Within GGA-PBEsol, Ba₂SO (P4/mmm, No. 123) is found to have a VRH shear modulus G of 30.34 GPa, an aggregate Young's modulus Y (VRH) of 76.81 GPa, a highest Γ-point phonon frequency of the simulation cell of 223.5 cm^-1, a VRH Poisson's ratio of 0.266, a polycrystalline P-wave velocity of 4.375 km/s and a speed of sound (shear waves, polycrystal) of 2.471 km/s. IrRhPt2 (P3m1) was studied in PET-OMat-S (machine-learned potential), where its VRH shear modulus G equals 79.83 GPa, its aggregate Young's modulus Y (VRH) equals 217.0 GPa, its c11 equals 410.5 GPa, its c12 equals 193.3 GPa, its c13 equals 179.3 GPa and its c33 equals 386.2 GPa. Within GGA-PBEsol, antifluorite dipotassium telluride is found to have a VRH shear modulus G of 7.00 GPa, an aggregate Young's modulus Y (VRH) of 18.14 GPa, a c11 of 24.60 GPa, a c12 of 9.91 GPa and a c44 of 6.78 GPa. SrCaZnN₂ (Cmcm, No. 63) was studied in PET-OMAD-S (machine-learned potential), where its VRH shear modulus G equals 37.48 GPa, its aggregate Young's modulus Y (VRH) equals 96.46 GPa, its highest Γ-point phonon frequency of the simulation cell equals 672.1 cm^-1, its enthalpy of mixing ΔH_mix from the I4/mmm end members Ca₂ZnN₂ and Sr₂ZnN₂ equals 22.77 meV atom⁻¹, its VRH Poisson's ratio equals 0.287 and its polycrystalline P-wave velocity equals 5.412 km/s. Within GGA-PBEsol, ordered AlP₀.₅Sb₀.₅ (P4̄m2, No. 115) is found to have a VRH shear modulus G of 35.98 GPa, an aggregate Young's modulus Y (VRH) of 91.65 GPa, a c11 of 123.6 GPa, a c12 of 28.77 GPa and a c13 of 50.52 GPa. NiAg (I41/amd) was studied in EAM (force field), where its VRH shear modulus G equals 26.39 GPa, its aggregate Young's modulus Y (VRH) equals 74.03 GPa, its c11 equals 139.0 GPa, its c12 equals 129.1 GPa, its c13 equals 113.3 GPa and its c33 equals 153.2 GPa. AlBNP (R3m) (+1.5% shear strain between [1-100] and [0001]) was studied in PBE+D3(BJ), where its VRH shear modulus G equals 120.3 GPa, its aggregate Young's modulus Y (VRH) equals 292.8 GPa, its strain energy per atom equals 0.669 meV atom⁻¹, its shearing stress (τ) equals 1.250 GPa and its VRH Poisson's ratio equals 0.217. Within PET-OMAD-S (machine-learned potential), LiH (lithium hydride) (Fm3̄m, No. 225) (at 20 gigapascals) is found to have a VRH shear modulus G of 94.89 GPa, an aggregate Young's modulus Y (VRH) of 239.0 GPa, a c11 of 318.9 GPa, a c12 of 88.70 GPa, a c44 of 83.38 GPa and a VRH Poisson's ratio of 0.259. In the lab, LiH (Fm-3m) at ambient pressure shows a shear modulus of 35.6 GPa (powder, ultrasonic pulse-echo), a Young's modulus of 78.1 GPa (polycrystal, 298 K, 6Li isotope, ultrasound), a C11 of 63.6 GPa (single crystal, ultrasonic sound velocity), a C12 of 14.85 GPa (single crystal, 298 K, natural Li isotopes, adiabatic), a C44 of 46.04 GPa (single crystal, 298 K, natural Li isotopes, adiabatic) and a Poisson's ratio of 0.089 (polycrystal, 298 K, 7Li isotope, Voigt average of single-crystal constants, ultrasound). Within GGA-PBEsol, hexagonal diamond Si (P63/mmc) (-1.5% biaxial strain in the (10-10) plane) is found to have a VRH shear modulus G of 58.48 GPa, an aggregate Young's modulus Y (VRH) of 147.4 GPa, a strain energy per atom of 6.168 meV atom⁻¹, an average in-plane stress (tensile positive) of -3.339 GPa, a VRH Poisson's ratio of 0.260 and a polycrystalline P-wave velocity of 8.695 km/s. As measured, unstrained Si (Fd-3m) has a shear modulus of 64.1 GPa, a Young's modulus of 162 GPa, a Poisson's ratio of 0.28 (298 K) and a longitudinal speed of sound of 8.6 km/s. ZnTe (zinc telluride) (-0.5% biaxial strain parallel to (111)) was studied in GGA-PBEsol, where its VRH shear modulus G equals 24.22 GPa, its aggregate Young's modulus Y (VRH) equals 63.19 GPa, its strain energy per atom equals 0.813 meV atom⁻¹, its VRH Poisson's ratio equals 0.304 and its polycrystalline P-wave velocity equals 3.860 km/s. As measured, unstrained ZnTe (F-43m) has a shear modulus of 23 GPa (polycrystal, 298 K), a Poisson's ratio of 0.3 (isotropic average of measured elastic constants) and a longitudinal speed of sound of 3.8 km/s (298 K). As measured, unstrained ZnTe (zincblende, F-43m) has a Young's modulus of 64 GPa (isotropic polycrystal average). Within GGA-PBEsol, zhangpeishanite (BaFCl) is found to have a VRH shear modulus G of 20.34 GPa, an aggregate Young's modulus Y (VRH) of 53.44 GPa, a c11 of 77.48 GPa, a c12 of 26.93 GPa and a c13 of 38.39 GPa. In experiments on it, the C11 is 71.9 GPa (sound velocities), the C12 is 28.2 GPa (sound velocities) and the C13 is 31.9 GPa (sound velocities). Within PET-MAD-S 1.6 (machine-learned potential), TiWGe₂ (P4mm, No. 99) is found to have a VRH shear modulus G of 88.76 GPa, an aggregate Young's modulus Y (VRH) of 222.3 GPa, a c11 of 241.3 GPa, a c12 of 81.63 GPa, a c13 of 92.45 GPa and a c33 of 353.6 GPa. NaCl-type yttrium monoantimonide was studied in PET-OMAD-S (machine-learned potential), where its VRH shear modulus G equals 35.49 GPa, its aggregate Young's modulus Y (VRH) equals 90.38 GPa, its c11 equals 159.7 GPa, its c12 equals 19.79 GPa, its c44 equals 21.71 GPa and its VRH Poisson's ratio equals 0.273. C (carbon) (Fd3̄m, No. 227) was studied in GFN1-xTB (tight binding), where its VRH shear modulus G equals 508.3 GPa, its aggregate Young's modulus Y (VRH) equals 1156 GPa, its c11 equals 1068 GPa, its c12 equals 261.2 GPa, its c44 equals 593.3 GPa and its VRH Poisson's ratio equals 0.137. When it is measured, the shear modulus is 535.7 GPa (diamond, isotropic polycrystal average), the Young's modulus is 1200 GPa (diamond, approximate value), the C11 is 1076 GPa (diamond, single crystal, 298 K, adiabatic), the C12 is 125 GPa (diamond, 300 K), the C44 is 575.8 GPa (diamond, single crystal, 298 K) and the Poisson's ratio is 0.07 (diamond, 298 K). Within GGA-PBEsol, cubic SrF2 (Fm-3m) is found to have a VRH shear modulus G of 34.44 GPa, an aggregate Young's modulus Y (VRH) of 89.40 GPa, a c11 of 125.5 GPa, a c12 of 47.77 GPa, a c44 of 31.77 GPa and a highest Γ-point phonon frequency of the simulation cell of 350.7 cm^-1. Measurements on SrF2 (Fm-3m) find a shear modulus of 34.95 GPa (fluorite, 298 K, Hill average of single-crystal constants, ultrasonic pulse), a Young's modulus of 89.91 GPa (single crystal), a C11 of 123.5 GPa (fluorite, single crystal, 300 K, ultrasonic), a C12 of 43.05 GPa (fluorite, single crystal, 300 K, ultrasonic) and a C44 of 31.28 GPa (fluorite, single crystal, 300 K, ultrasonic). rock-salt ZrC (Fm-3m) (at 8 GPa) was studied in PET-OMAD-S (machine-learned potential), where its VRH shear modulus G equals 152.4 GPa, its aggregate Young's modulus Y (VRH) equals 376.5 GPa, its c11 equals 540.6 GPa, its c12 equals 85.06 GPa, its c44 equals 115.9 GPa and its VRH Poisson's ratio equals 0.235. When ZrC (Fm-3m) at ambient pressure is measured, the shear modulus is 162 GPa and the C44 is 159.3 GPa (single crystal, 298 K, carbon-deficient, ZrC0.89 to ZrC0.94). When ZrC (cubic, Fm-3m) at ambient pressure is measured, the Young's modulus is 390 GPa (300 to 700 K), the C12 is 98.7 GPa (single crystal, 298 K) and the Poisson's ratio is 0.196 (polycrystal, 293 K). When ZrC (rock salt, Fm-3m) at ambient pressure is measured, the C11 is 472 GPa (single crystal). B3 beryllium telluride (at 4 gigapascals) was studied in GGA-PBEsol, where its VRH shear modulus G equals 44.31 GPa, its aggregate Young's modulus Y (VRH) equals 111.5 GPa, its c11 equals 118.8 GPa, its c12 equals 55.60 GPa and its c44 equals 55.56 GPa. As measured, BeTe (F-43m) has a C11 of 89 GPa (film, Raman frequencies of folded acoustic phonons). Within PET-OMat-S (machine-learned potential), BeZnS2 (P-4m2) is found to have a VRH shear modulus G of 45.45 GPa, an aggregate Young's modulus Y (VRH) of 114.6 GPa, a c11 of 146.7 GPa, a c12 of 30.15 GPa, a c13 of 60.00 GPa and a c33 of 125.1 GPa. Within MACE-MPA-0 (machine-learned potential), Ta₂WRu (P4/mmm, No. 123) is found to have a VRH shear modulus G of 116.3 GPa, an aggregate Young's modulus Y (VRH) of 307.2 GPa, a c11 of 465.7 GPa, a c12 of 199.7 GPa, a c13 of 191.2 GPa and a c33 of 473.9 GPa. full-Heusler LuPd₂Pb was studied in PET-OMAD-S (machine-learned potential), where its VRH shear modulus G equals 24.08 GPa, its aggregate Young's modulus Y (VRH) equals 67.13 GPa, its c11 equals 119.6 GPa, its c12 equals 98.82 GPa, its c44 equals 41.82 GPa and its VRH Poisson's ratio equals 0.394. Within GGA-PBEsol, InAs (indium monoarsenide) (at 3 gigapascals) is found to have a VRH shear modulus G of 26.29 GPa, an aggregate Young's modulus Y (VRH) of 70.08 GPa, a c11 of 91.83 GPa, a c12 of 59.01 GPa, a c44 of 36.05 GPa and a VRH Poisson's ratio of 0.333. As measured, InAs (F-43m) at ambient pressure has a shear modulus of 29.5 GPa (isotropic average of measured elastic constants), a Young's modulus of 74 GPa, a C11 of 86.5 GPa, a C12 of 45.26 GPa (single crystal, 293 K) and a Poisson's ratio of 0.28 (polycrystal). As measured, InAs (zincblende, F-43m) at ambient pressure has a C44 of 39.5 GPa. D022 TaAl3 (I4/mmm) was studied in PET-OMAD-S (machine-learned potential), where its VRH shear modulus G equals 83.94 GPa, its aggregate Young's modulus Y (VRH) equals 205.7 GPa, its highest Γ-point phonon frequency of the simulation cell equals 381.0 cm^-1, its VRH Poisson's ratio equals 0.225, its polycrystalline P-wave velocity equals 5.824 km/s and its speed of sound (shear waves, polycrystal) equals 3.468 km/s. Within PET-OMAD-S (machine-learned potential), 2H-copper scandium oxide is found to have a VRH shear modulus G of 31.10 GPa, an aggregate Young's modulus Y (VRH) of 87.00 GPa, a c11 of 202.3 GPa, a c12 of 77.58 GPa, a c13 of 103.1 GPa and a c33 of 378.5 GPa. AlB₂P₃ (Imm2, No. 44) was studied in PET-OMAD-S (machine-learned potential), where its VRH shear modulus G equals 85.46 GPa, its aggregate Young's modulus Y (VRH) equals 209.6 GPa, its highest Γ-point phonon frequency of the simulation cell equals 731.4 cm^-1, its enthalpy of mixing ΔH_mix from the F4̄3m end members BP and AlP equals 162.9 meV atom⁻¹, its VRH Poisson's ratio equals 0.226 and its hardness (Vickers, empirical estimate) equals 12.90 GPa. L21 YPd₂In was studied in PET-OMAD-S (machine-learned potential), where its VRH shear modulus G equals 30.97 GPa, its aggregate Young's modulus Y (VRH) equals 85.02 GPa, its c11 equals 140.1 GPa, its c12 equals 96.66 GPa, its c44 equals 39.28 GPa and its VRH Poisson's ratio equals 0.372. Sc₂InN₃ (I4/mmm, No. 139) was studied in PET-OMAD-S (machine-learned potential), where its VRH shear modulus G equals 122.3 GPa, its aggregate Young's modulus Y (VRH) equals 302.4 GPa, its c11 equals 381.7 GPa, its c12 equals 80.83 GPa, its c13 equals 120.3 GPa and its c33 equals 312.7 GPa. wurtzite AlN (P63mc) was studied in GGA-PBEsol, where its VRH shear modulus G equals 119.8 GPa, its aggregate Young's modulus Y (VRH) equals 300.1 GPa, its c11 equals 381.4 GPa, its c12 equals 137.7 GPa and its c13 equals 107.4 GPa. Measurements on it find a shear modulus of 131 GPa (ceramic, average over several tests, plate impact tests), a Young's modulus of 310 GPa (hexagonal), a C11 of 390 GPa (wurtzite), a C12 of 140 GPa (wurtzite, 300 K) and a C13 of 100 GPa. B1 potassium iodide (at 1 gigapascals) was studied in GGA-PBEsol, where its VRH shear modulus G equals 6.95 GPa, its aggregate Young's modulus Y (VRH) equals 18.34 GPa, its c11 equals 41.98 GPa, its c12 equals 4.49 GPa and its c44 equals 3.04 GPa. Measurements on KI (Fm-3m) at ambient pressure find a Young's modulus of 14 GPa, a C11 of 27.55 GPa (single crystal, 298 K) and a C12 of 4.5 GPa (295 K). Measurements on KI (cubic, Fm-3m) at ambient pressure find a shear modulus of 6.2 GPa. Measurements on KI (rocksalt, Fm-3m) at ambient pressure find a C44 of 3.7 GPa. Within GGA-PBEsol, InGaBAs3 (Imm2) is found to have a VRH shear modulus G of 40.06 GPa, an aggregate Young's modulus Y (VRH) of 102.4 GPa, a VRH Poisson's ratio of 0.278, a hardness (Vickers, empirical estimate) of 6.050 GPa, a polycrystalline P-wave velocity of 4.853 km/s and a speed of sound (shear waves, polycrystal) of 2.691 km/s. Within GGA-PBEsol, BeWO₄ (beryllium tungstate) (F4̄3m, No. 216) is found to have a VRH shear modulus G of 28.24 GPa, an aggregate Young's modulus Y (VRH) of 76.52 GPa, a VRH Poisson's ratio of 0.355, a polycrystalline P-wave velocity of 5.944 km/s and a speed of sound (shear waves, polycrystal) of 2.820 km/s. KLiTe (P4/nmm) was studied in PET-OMAD-S (machine-learned potential), where its VRH shear modulus G equals 12.13 GPa, its aggregate Young's modulus Y (VRH) equals 30.15 GPa, its c11 equals 38.80 GPa, its c12 equals 7.95 GPa, its c13 equals 13.34 GPa and its c33 equals 29.29 GPa. TiTaNbC₃ (I4mm, No. 107) was studied in PET-OMat-S (machine-learned potential), where its VRH shear modulus G equals 178.1 GPa, its aggregate Young's modulus Y (VRH) equals 441.2 GPa, its c11 equals 514.6 GPa, its c12 equals 203.6 GPa, its c13 equals 130.1 GPa and its c33 equals 575.3 GPa.